Computed values

HSE06 run on AlB3C3 in P21/c, No. 14 finished: theoretical bandgap = 2.1 eV
HSE06 run on B3KSi in R-3m, No. 166 finished: theoretical bandgap = 3.2 eV
r²SCAN run on GaPtSc in Pnma, No. 62 finished: theoretical bandgap = 0.0 eV
HSE06 run on BeCO3 in R-3c, No. 167 finished: theoretical bandgap = 6.6 eV
r2SCAN+U run on F3GaV in Imma, No. 74 finished: theoretical bandgap = 1.2 eV
r²SCAN run on DyN2Zr3 in P2/m, No. 10 (remark: 4f levels left out) finished: theoretical bandgap = 0.0 eV
HSE06 run on C3Na4O11U in Cc, No. 9 finished: theoretical bandgap = 4.4 eV
HSE06 run on I2OV2 in I4/mmm, No. 139 finished: theoretical bandgap = 2.2 eV
HSE06 run on Cu2GeNiS4 in Fmm2, No. 42 finished: theoretical bandgap = 1.1 eV [experimental value: Cu2GeNiS4 (I-4): band gap 1.8 eV (film)]
r²SCAN run on Ca2Hf7O16 in R-3, No. 148 finished: theoretical bandgap = 4.9 eV
DD-r2SCANH with spin-orbit coupling run on CaO3Pb in R3c, No. 161 finished: theoretical bandgap = 2.3 eV
r²SCAN run on BaSe4SnZn in Fdd2, No. 43 finished: theoretical bandgap = 2.2 eV [experimental value: BaSe4SnZn (orthorhombic): band gap 1.88 eV]
r2SCAN+rVV10 run on Au2Ir2Te5 in C2/m finished: theoretical bandgap = 0.0 eV
HSE06 run on ordered CsIn0.5Ga0.5O2 in I-4, No. 82 finished: theoretical bandgap = 4.0 eV
r²SCAN run on Mg2MnN4W in P3m1, No. 156 finished: theoretical bandgap = 0.0 eV
r2SCAN+rVV10 run on AlO7TaW in C2/m, No. 12 finished: theoretical bandgap = 3.3 eV